We ran r2SCAN on CuIr2Ni (space group #119) and found that its density is 16.62 g/cc, its average nearest-neighbor distance is 2.604 Å, its lattice parameter a is 3.683 Å, its unit-cell edge length c is 7.465 Å and its ⟨d⟩ from the Cu site to its 12 NNs is 2.616 Å.
When VMoN (space group Imma) is calculated with r2SCAN, the density is 7.974 g/cc, the average nearest-neighbor distance is 2.024 Å, the lattice parameter a is 4.074 Å, the cell length b is 4.210 Å, the unit-cell edge length c is 7.814 Å and the ⟨d⟩ from the V site to its 3 NNs is 2.021 Å.
We ran HSE06 on LaY3O8 (space group Cm) and found that its density is 5.517 g/cc, its average nearest-neighbor distance is 1.975 Å, its lattice parameter a is 7.055 Å, its cell length b is 8.396 Å, its unit-cell edge length c is 5.701 Å and its lattice angle β of the conventional cell is 108.0 degrees.
When I2Na (space group #12) is calculated with PBEsol, the density is 4.021 g/cc, the average nearest-neighbor distance is 3.034 Å, the lattice parameter a is 6.451 Å, the cell length b is 6.348 Å, the unit-cell edge length c is 11.22 Å and the lattice angle β of the conventional cell is 95.93 degrees.
We ran r2SCAN on Ag2SeTe3Y2 (space group #8) and found that its density is 6.221 g/cc, its average nearest-neighbor distance is 2.842 Å, its lattice parameter a is 9.787 Å, its cell length b is 10.25 Å, its unit-cell edge length c is 4.553 Å and its lattice angle β of the conventional cell is 90.64 degrees.
When monoclinic wolframite scandium orthoniobate is calculated with r2SCAN, the density is 4.801 g/cc, the average nearest-neighbor distance is 1.942 Å, the lattice parameter a is 4.821 Å, the cell length b is 5.688 Å, the unit-cell edge length c is 5.093 Å and the lattice angle β of the conventional cell is 91.08 degrees.
We ran r2SCAN on cubic monocalcium silicate perovskite (space group #221) (uniaxially strained by +1% along [001]) and found that its density is 4.219 g/cc, its average nearest-neighbor distance is 1.932 Å, its minimum first-shell distance around Ca is 2.518 Å, its d_max from Ca to its first coordination shell is 2.534 Å and its mean ε_trans is -0.297 %. Measurements on CaSiO3 (cubic perovskite, Pm-3m) find a density of 4.258 g/cm³ (298 K, zero-pressure value from equation-of-state fit, DAC X-ray diffraction).
When Al2N4SiZn (space group #121) is calculated with r2SCAN, the density is 4.092 g/cc, the average nearest-neighbor distance is 1.821 Å, the lattice parameter a is 4.408 Å, the unit-cell edge length c is 8.498 Å and the ⟨d⟩ from the Al site to its 4 NNs is 1.890 Å.
We ran r2SCAN on Li2NaS9 (space group #44) and found that its density is 2.144 g/cc, its average nearest-neighbor distance is 2.184 Å, its lattice parameter a is 6.706 Å, its cell length b is 10.41 Å, its unit-cell edge length c is 7.222 Å and its avg. NN distance (S) is 1.994 Å.
When RuAl7 (space group P-1) is calculated with r2SCAN, the density is 4.005 g/cc, the average nearest-neighbor distance is 2.684 Å, the lattice parameter a is 4.755 Å, the cell length b is 4.887 Å, the unit-cell edge length c is 5.493 Å and the ⟨d⟩ from the Ru site to its 12 NNs is 2.742 Å.
When Nb4Cu (space group C2/m) is calculated with r2SCAN, the density is 8.544 g/cc, the average nearest-neighbor distance is 2.680 Å, the lattice parameter a is 13.46 Å, the cell length b is 4.725 Å, the unit-cell edge length c is 2.680 Å and the lattice angle β of the conventional cell is 97.24 degrees.
When CdS2SeSn2 (space group #156) is calculated with r2SCAN, the density is 5.645 g/cc, the average nearest-neighbor distance is 2.827 Å, the lattice parameter a is 4.096 Å, the unit-cell edge length c is 9.981 Å and the ⟨d⟩ from the Sn site to its 6 NNs is 2.932 Å.
We ran r2SCAN on Sn5PbSiO8 (space group Imm2) and found that its density is 5.671 g/cc, its average nearest-neighbor distance is 1.939 Å, its lattice parameter a is 7.367 Å, its cell length b is 7.480 Å, its unit-cell edge length c is 10.17 Å and its mean bond length at the Sn site for 2-fold coordination is 2.070 Å.
We ran r2SCAN on Pb2Se5Sn4Te (space group #5) (remark: doubtful: the cells may differ in a second way, such as a distortion that only some of them made, so their differences needn't come from the stated change) and found that its density is 6.669 g/cc, its average nearest-neighbor distance is 2.907 Å, its mean bond length at the Te site for 6-fold coordination is 3.177 Å and its mean bond length at the Se site for 6-fold coordination is 3.074 Å.
When Ba2Cd3O6Zn (space group #5) is calculated with r2SCAN, the density is 6.953 g/cc, the average nearest-neighbor distance is 2.233 Å, the lattice parameter a is 5.772 Å, the cell length b is 11.38 Å, the unit-cell edge length c is 5.779 Å and the lattice angle β of the conventional cell is 103.4 degrees.
We ran r2SCAN on Cl6Cs2RbW (space group #225) and found that its density is 3.781 g/cc, its average nearest-neighbor distance is 2.772 Å, its lattice parameter a is 10.95 Å and its average first-shell bond length around the Cl site is 2.412 Å.
When Mg2NbO6Ti (space group #146) is calculated with PBEsol, the density is 4.480 g/cc, the average nearest-neighbor distance is 1.966 Å, the lattice parameter a is 5.138 Å, the unit-cell edge length c is 13.88 Å and the ⟨d⟩ from the Ti site to its 3 NNs is 1.935 Å.
When GeSi7 (space group P3m1) is calculated with r2SCAN, the density is 2.735 g/cc, the average nearest-neighbor distance is 2.362 Å, the lattice parameter a is 3.850 Å, the unit-cell edge length c is 12.74 Å and the ⟨d⟩ from the Ge site to its 4 NNs is 2.385 Å.
When CuPd3 (space group #194) is calculated with r2SCAN, the density is 11.23 g/cc, the average nearest-neighbor distance is 2.680 Å, the lattice parameter a is 5.399 Å, the unit-cell edge length c is 4.486 Å and the ⟨d⟩ from the Pd site to its 12 NNs is 2.717 Å.
We ran r2SCAN on MgS (space group P3m1) and found that its density is 2.063 g/cc, its average nearest-neighbor distance is 2.450 Å, its lattice parameter a is 4.019 Å, its unit-cell edge length c is 19.46 Å and its ⟨d⟩ from the S site to its 4 NNs is 2.452 Å. As measured, MgS (cubic, Fm-3m) has a density of 2.68 g/cm³ (298 K).
We ran r2SCAN on TaRhRu (space group P63/mmc) and found that its density is 14.17 g/cc, its average nearest-neighbor distance is 2.591 Å, its lattice parameter a is 4.399 Å, its unit-cell edge length c is 5.385 Å and its ⟨d⟩ from the Ru site to its 11 NNs is 2.750 Å.
We ran r2SCAN on LuCu4Au (space group F-43m) and found that its density is 12.13 g/cc, its average nearest-neighbor distance is 2.610 Å, its lattice parameter a is 6.999 Å and its ⟨d⟩ from the Cu site to its 6 NNs is 2.475 Å. In the lab, it shows a = 7.051 Å (polycrystal, 295 K, powder X-ray diffraction).
When TiPtAl (space group P63/mmc) is calculated with r2SCAN, the density is 9.796 g/cc, the average nearest-neighbor distance is 2.603 Å, the lattice parameter a is 4.407 Å, the unit-cell edge length c is 5.440 Å and the ⟨d⟩ from the Pt site to its 11 NNs is 2.762 Å. As measured, it has a = 4.393, c = 5.484 Å (single crystal, single-crystal X-ray diffraction).
We ran r2SCAN on CF2GeLa2N4 (space group #12) and found that its density is 5.127 g/cc, its average nearest-neighbor distance is 1.877 Å, its lattice parameter a is 10.25 Å, its cell length b is 3.746 Å, its unit-cell edge length c is 7.726 Å and its lattice angle β of the conventional cell is 94.37 degrees.